When AgLuMnO4 (space group Pbcm, no. 57) is calculated with PBE+U, the volume is 13.0 Å3/atom.

We ran PBE on SrCu2Sb2 (space group P-4m2) and found that its volume is 25.1 Å3/atom.

When InN2Sc (space group C2/m, no. 12) is calculated with LDA, the volume is 11.6 Å3/atom.

We ran SevenNet-l3i5 (machine-learned potential) on AlCa3NbO7 (space group I4mm, no. 107) and found that its volume is 12.7 Å3/atom.

We ran SevenNet-0 (machine-learned potential) on AgDyO2 (space group I41/amd) and found that its volume is 14.7 Å3/atom.

We ran PBE on CoGe2Ni (space group Pmc21, no. 26) and found that its volume is 13.5 Å3/atom.

We ran PBE on Cd4Hg2SSe5 (space group P3m1, no. 156) (+0.8% biaxial strain in the (11-20) plane) and found that its volume is 29.6 Å3/atom.

When γ-N4Si3 (space group Fd-3m, no. 227) (at 3 GPa) is calculated with GFN1-xTB (tight binding), the volume is 8.9 Å3/atom. In experiments on N4Si3 (P63/m) at ambient pressure, the volume is 10.39 Å³/atom (150 K, diffraction).

When La2PdZn (space group P4/mmm, no. 123) is calculated with PBEsol, the volume is 24.4 Å3/atom.

We ran PBE on GeSi (space group P-6m2, no. 187) (at 2 GPa) and found that its volume is 21.5 Å3/atom.

When Ge2N2O (space group Cc, no. 9) (-0.5% uniaxial strain along [010]) is calculated with CHGNet 0.3.0 (machine-learned potential), the volume is 13.6 Å3/atom. As measured, unstrained Ge2N2O (Cmc21) has a volume of 13.68 Å³/atom (diffraction).

When GeSi2Sn (space group Pmm2, no. 25) (+3% biaxial strain in the (001) plane) is calculated with PBEsol, the volume is 24.7 Å3/atom.

We ran PBE+U on Ho3Mn2O7 (space group Cmcm) and found that its volume is 12.7 Å3/atom.

When F7Li4Ni (space group F-43m, no. 216) is calculated with PBEsol, the volume is 11.8 Å3/atom.

When C6CdCs2FeN6 (space group Fm-3m, no. 225) (+2.4% biaxial strain in the (001) plane) is calculated with PBE, the volume is 20.4 Å3/atom.

We ran PBEsol on MgN2Si (space group P3m1, no. 156) and found that its volume is 10.9 Å3/atom.

We ran PBE on BaCaZr2O6 (space group P4/mmm) and found that its volume is 14.7 Å3/atom.

When As7Gd2Ru12 (space group P-3, no. 147) is calculated with PBE+U, the volume is 15.9 Å3/atom.

We ran PBE on Au4N3Br2Cl (space group C2) (+1.5% uniaxial strain along [100]) and found that its volume is 20.9 Å3/atom.

We ran r2SCAN on AlInO3 (space group R32, no. 155) and found that its volume is 10.5 Å3/atom.

We ran PBE on O6RuSnSr2 (space group P4/mbm, no. 127) and found that its volume is 13.1 Å3/atom.

We ran PET-OMAD-S (machine-learned potential) on PbGe (space group P63mc) (+0.75% biaxial strain in the (11-20) plane) and found that its volume is 32.0 Å3/atom.

When B2Ga2N3P (space group Pmm2, no. 25) (at 4 GPa) is calculated with PBE+D3(BJ), the volume is 10.5 Å3/atom.

We ran PBE on Al2O3 (space group R3m, no. 160) (-3% biaxial strain in the (0001) plane) and found that its volume is 8.9 Å3/atom. As measured, unstrained Al2O3 (R-3c) has a volume of 8.53 Å³/atom (diffraction).

When O8ScSi2Ta (space group I-4m2, no. 119) (+0.75% biaxial strain in the (110) plane) is calculated with PBEsol, the volume is 10.4 Å3/atom.

When Au2Ga8Gd3Hg (space group Immm, no. 71) is calculated with PBE+U, the volume is 20.1 Å3/atom.

When CePdGa6 (space group P4/mmm) is calculated with PBE, the volume is 19.1 Å3/atom.

We ran WC on ideal β-cristobalite GeO2 (space group Fd-3m) (at 1.5 GPa) and found that its volume is 21.2 Å3/atom. Measurements on GeO2 (P42/mnm) at ambient pressure find a volume of 9.21 Å³/atom (diffraction).

When AgTa (space group P4/nmm, no. 129) is calculated with r2SCAN, the volume is 17.7 Å3/atom.

When Ca2FeMoO6 double perovskite is calculated with PBEsol (remark: doubtful), the volume is 10.7 Å3/atom. In the lab, Ca2FeMoO6 (P21/c) shows a volume of 11.52 Å³/atom (diffraction).

When MoReTe4 (space group P-6m2, no. 187) is calculated with rev-vdW-DF2, the volume is 25.5 Å3/atom.

We ran PBE on CdF6Pb2 (space group I4/mmm, no. 139) and found that its volume is 16.2 Å3/atom.